Computed values

| crystal | symmetry | method | cell volume per atom [A^3/atom] | measured |
|---|---|---|---|---|
| Y4Sb3Se | Cmmm, No. 65 | r²SCAN | 28 | - |
| CaTi2SnO6 | Pmc2_1, No. 26 | HSE | 12 | - |
| wurtzite magnesium sulfide | - | r²SCAN | 23 | MgS (Fm-3m): volume 17.61 Å³/atom (diffraction) |
| CuCdAlTe3 | Cc, No. 9 | HSE | 30 | - |
| La4OsSi | P2_1/m, No. 11 | r²SCAN | 29 | - |
| SrLaZnRuO6 | F-43m, No. 216 | r²SCAN | 12 | - |
| Ho2Re2C3 | C2/m, No. 12 | r²SCAN | 14 | - |
| potassium tetrafluoroaluminate | P4/mbm, No. 127 | r2SCAN+rVV10 | 13 | volume 13.05 Å³/atom (diffraction) |
| YZrPt6 | P4/mmm, No. 123 | r²SCAN | 17 | - |
| Ge5SbTe7 | Cm, No. 8 | r2SCAN+rVV10 | 28 | - |
| PrNi4As2 | P4_2/mnm, No. 136 | r²SCAN | 15 | - |
| Mg3TaIr4 | P4/mmm | r²SCAN | 15 | - |
| Mg2Al2Se3S2 | P-3m1, No. 164 | rev-vdW-DF2 | 22 | - |
| UAlGe2 | P4/mmm | r²SCAN | 19 | - |
| copper cobalt sulfide | Fd-3m, No. 227 | r²SCAN | 15 | volume 15.14 Å³/atom (diffraction) |
| V3Te | Pm-3n, No. 223 | r²SCAN | 15 | - |
| CrZr2O6 | P-1 | r2SCAN+U | 11 | - |
| Ni2GaO4 | Fd-3m, No. 227 | r²SCAN | 10 | - |
| rubidium azide | P4/mmm, No. 123 | r2SCANh | 20 | - |
| NdMg5Bi4 | P-3m1, No. 164 | r²SCAN | 29 | - |
| K3In4Bi4 | C2/m, No. 12 | r2SCAN+rVV10 | 35 | - |
| Mg2CdZnSe4 | I-42m, No. 121 | r2SCAN+rVV10 | 26 | - |
| Ba4CaCu2V4F28 | C2, No. 5 | r2SCAN+U | 14 | - |
| SrLaIr | P2_1/m, No. 11 | r²SCAN | 32 | - |